Calculated properties

* As1 Ga3 P1 Sb1 (Pmn21, #31), Sn-for-Ga substitution (Sn_Ga) (next to 1 As, 2 P and 1 Sb), 1 in 12: r²SCAN cell parameter a 4.103 Å, b 12.44 Å, c 5.767 Å, average nearest-neighbor distance at the 4-coordinate dopant site 2.660 Å, relative change in mean atomic volume 3.429 %
* Al4 Ba2 Ga1 Si3 (P-4m2, #115): r²SCAN cell parameter a 4.665 Å, c 10.18 Å
* As2 Ge1 Mg1 (I-42d, #122), Mo-for-Mg substitution (Mo_Mg), 1 in 8: r²SCAN cell parameter a 5.897 Å, c 11.30 Å, average nearest-neighbor distance at the 4-coordinate dopant site 2.445 Å, relative change in mean atomic volume -0.445 %
* Hf1 Pt1 S2 Se2 (P3m1, #156): r2SCAN+D3(BJ) cell parameter a 3.652 Å, c 11.40 Å
* Cu3Au-type MnPt3, Li-for-Pt substitution (Li_Pt), 1 in 24: GGA-PBEsol cell parameter a 3.863 Å, average nearest-neighbor distance at the 12-coordinate dopant site 2.704 Å, relative change in mean atomic volume -0.698 %
* Ge1 Si2 (P63/mmc, #194), Ga-for-Si substitution (Ga_Si) (next to 4 Si), 1 in 24: r²SCAN cell parameter a 3.876 Å, c 19.34 Å, average nearest-neighbor distance at the 4-coordinate dopant site 2.402 Å, relative change in mean atomic volume 0.226 %
* As1 Ga3 In2 Sb4 (Imm2, #44): r²SCAN cell parameter a 4.387 Å, b 4.399 Å, c 31.10 Å
* Ba8 O22 V7 (R-3m, #166): r²SCAN cell parameter a 5.776 Å, c 57.45 Å; vs measured: a = 5.784, c = 57.074 Å (diffraction)
* B1 Cu1 O2 (I-42d, #122): HSE06 cell parameter a 4.342 Å, c 6.815 Å, calculated density 5.499 g/cm³, average nearest-neighbour interatomic distance 1.647 Å, closest atom–atom distance 1.488 Å
* Al1 Fe7 (I4/mmm, #139): GGA-PBEsol cell parameter a 3.954 Å, c 11.31 Å
* S8 Sn3 Zr1 (P3m1, #156): r2SCAN+D3(BJ) cell parameter a 3.662 Å, c 23.79 Å
* delafossite LaCuO2 (R-3m), Se substituting for Cu, 1 in 8: r²SCAN cell parameter a 3.860 Å, c 17.00 Å, average nearest-neighbor distance at the 2-coordinate dopant site 2.028 Å, relative change in mean atomic volume 1.042 %
* Ga1 Mg2 Ti1 (P4/mmm, #123), Sc-for-Ti substitution (Sc_Ti), 1 in 8: r²SCAN cell parameter a 4.073 Å, c 4.347 Å, average nearest-neighbor distance at the 12-coordinate dopant site 2.995 Å, relative change in mean atomic volume 1.394 %
* N4 Y1 Zr4 (I4/m, #87), C-for-N substitution (C_N), 1 in 16: r²SCAN cell parameter a 7.440 Å, c 4.581 Å, average nearest-neighbor distance at the 6-coordinate dopant site 2.315 Å, relative change in mean atomic volume 0.566 %
* Mg1 O7 S2 (P-1, #2), Sb-for-Mg substitution (Sb_Mg) (site 1 of 2), 16.7% Sb: HSE06 cell parameter a 4.972 Å, b 7.216 Å, c 8.427 Å, average nearest-neighbor distance at the 6-coordinate dopant site 2.482 Å, relative change in mean atomic volume 4.417 %
* WAlO4 (C2/m): r²SCAN cell parameter a 9.113 Å, b 5.720 Å, c 4.560 Å, conventional unit-cell parameter β 92.32 deg; vs measured: a = 9.069, b = 5.705, c = 4.541 Å (X-ray diffraction, on the paper's own axes)